DFT results

DFT (PBE) run on ordered Ta0.2Nb0.8C [P-6m2] finished: density of states within about 0.2 eV of the Fermi level = 0.810 states/eV per atom
revPBE run on LuAuGe [P63mc], +0.75% uniaxial strain along [11-20] (remark: doubtful) finished: density of states within about 0.2 eV of the Fermi level = 0.149 states/eV per atom
WC run on Co2GaAl [P4/mmm], +1% uniaxial strain along [110] finished: density of states within about 0.2 eV of the Fermi level = 0.522 states/eV per atom, mean Fermi velocity = 2.548 10⁵ m/s
PW91 run on ReMoS4, two-dimensional crystal finished: density of states within about 0.2 eV of the Fermi level = 0.498 states/eV per atom
LAK run on Cr4C3N [Pm-3m], on the lattice of Nb4C3N finished: density of states within about 0.2 eV of the Fermi level = 0.458 states/eV per atom, spin polarisation near the Fermi level = 93.12 %, largest spin moment on one atom = 2.808 μB
DFT (PBE) run on Ti2PtPdSi4 [Pm], -1.2% biaxial strain in the (100) plane finished: density of states within about 0.2 eV of the Fermi level = 0.415 states/eV per atom, energy relative to the unstrained cell = 2.705 meV/atom, mean in-plane stress, positive in tension = -1.895 GPa
DFT (PBEsol) run on Zr2WAlN4 [Cm] (remark: doubtful: the average over energy may be far from the value at the Fermi level itself, and can even change the other way) finished: density of states within about 0.2 eV of the Fermi level = 0.297 states/eV per atom
DFT (r2SCAN) run on ReSTe, two-dimensional crystal finished: density of states within about 0.2 eV of the Fermi level = 0.855 states/eV per atom
DFT (PBEsol) run on A15 Mo3Ga finished: density of states within about 0.2 eV of the Fermi level = 0.448 states/eV per atom
DFT (r2SCAN) run on ZrMoS4 [P-6m2], -1.5% uniaxial strain along [11-20] (remark: doubtful) finished: density of states within about 0.2 eV of the Fermi level = 0.123 states/eV per atom
revPBE+D3(BJ) run on AlB3N3As [Pmm2] (remark: doubtful) finished: density of states within about 0.2 eV of the Fermi level = 0.108 states/eV per atom
DFT (PBE) run on V6GaGe [Pm-3] finished: density of states within about 0.2 eV of the Fermi level = 1.550 states/eV per atom, spin polarisation near the Fermi level = -14.24 %, largest spin moment on one atom = 0.224 μB
DFT (r2SCAN) run on PtPdSi2 [Pmn21], -1.5% uniaxial strain along [100] finished: density of states within about 0.2 eV of the Fermi level = 0.264 states/eV per atom, energy relative to the unstrained cell = 1.324 meV/atom, uniaxial stress, positive in tension = -1.592 GPa
TPSS run on ordered Zr0.5Hf0.5C [Pmmn], on the lattice of ZrTiC2 finished: density of states within about 0.2 eV of the Fermi level = 0.137 states/eV per atom
DFT (PBE) run on MgCd2 [Fd-3m] finished: density of states within about 0.2 eV of the Fermi level = 0.318 states/eV per atom
SCAN run on Li2RhAl [F-43m] finished: density of states within about 0.2 eV of the Fermi level = 0.312 states/eV per atom, mean Fermi velocity = 8.250 10⁵ m/s
vdW-DF-cx run on diamond-cubic Ge [Fd-3m] finished: density of states within about 0.2 eV of the Fermi level = 0.028 states/eV per atom, shear modulus (Hill average) = 42.83 GPa, Young's modulus (Hill average) = 105.0 GPa, elastic constant C11 = 105.8 GPa, elastic constant C12 = 42.67 GPa, elastic constant C44 = 52.55 GPa [observed: shear modulus = 54.6 GPa, Young's modulus = 132 GPa, C11 = 128.4 GPa (diamond, 298 K), C12 = 48.3 GPa (single crystal, 300 K), C44 = 66.8 GPa (diamond cubic, single crystal, 298 K, n-type, 45 ohm cm)]
DFT (PBE) run on ordered W0.75Mo0.25 [P2/m] finished: density of states within about 0.2 eV of the Fermi level = 0.469 states/eV per atom, mean Fermi velocity = 7.565 10⁵ m/s
DFT (r2SCAN) run on MoRu [R-3m] finished: density of states within about 0.2 eV of the Fermi level = 0.978 states/eV per atom, mean Fermi velocity = 5.751 10⁵ m/s
DFT (PBEsol) run on LiGa2As2 [Cmmm] (remark: doubtful) finished: density of states within about 0.2 eV of the Fermi level = 0.411 states/eV per atom
DFT (PBE) run on HfZrCN [R3m] finished: density of states within about 0.2 eV of the Fermi level = 0.246 states/eV per atom, mean Fermi velocity = 8.319 10⁵ m/s
rev-vdW-DF2 run on CoNi4Cu5 [P-6m2], -2.25% biaxial strain in the (0001) plane, other dimensions held (remark: doubtful) finished: density of states within about 0.2 eV of the Fermi level = 1.089 states/eV per atom, energy relative to the unstrained cell = 17.45 meV/atom, mean in-plane stress, positive in tension = -11.89 GPa
TPSS run on Cs2BaZrS4 [P-3m1] finished: density of states within about 0.2 eV of the Fermi level = 0.965 states/eV per atom
DFT (PBEsol) run on Ru3NiSi4 [Pm] finished: density of states within about 0.2 eV of the Fermi level = 0.422 states/eV per atom
DFT (PBEsol) run on Cd2CuGeO4 [Cm] finished: density of states within about 0.2 eV of the Fermi level = 0.316 states/eV per atom
DFT (r2SCAN) run on CoNiCu2 [Pmm2], +1.5% uniaxial strain along [001] finished: density of states within about 0.2 eV of the Fermi level = 0.681 states/eV per atom, mean Fermi velocity = 3.659 10⁵ m/s, spin polarisation near the Fermi level = -49.24 %, largest spin moment on one atom = 1.971 μB
DFT (PBE) run on TiIn [P4/mmm] finished: density of states within about 0.2 eV of the Fermi level = 0.832 states/eV per atom, mean Fermi velocity = 3.586 10⁵ m/s
vdW-DF2 run on YRu2Si2 [I4/mmm] finished: density of states within about 0.2 eV of the Fermi level = 0.481 states/eV per atom
DFT (PBEsol) run on B2 MgAu [Pm-3m], at 10 GPa finished: density of states within about 0.2 eV of the Fermi level = 0.265 states/eV per atom, mean Fermi velocity = 13.63 10⁵ m/s, melting point = 1982 K [observed: MgAu (Pm-3m) at ambient pressure: melting point = 1423 K]
DFT (r2SCAN) run on ordered PbSn0.75Ge0.25 [P-43m] finished: density of states within about 0.2 eV of the Fermi level = 0.166 states/eV per atom
AM05 run on fcc Al finished: density of states within about 0.2 eV of the Fermi level = 0.389 states/eV per atom, mean Fermi velocity = 14.75 10⁵ m/s, shear modulus (Hill average) = 38.29 GPa, Young's modulus (Hill average) = 100.2 GPa, elastic constant C11 = 128.6 GPa, elastic constant C12 = 66.34 GPa [observed: shear modulus = 25 GPa (approximate), Young's modulus = 72 GPa (pure, soft), C11 = 108 GPa (fcc), C12 = 61 GPa (single crystal, 300 K)]
DFT-LDA run on ScAgGe [P-62m] finished: density of states within about 0.2 eV of the Fermi level = 0.190 states/eV per atom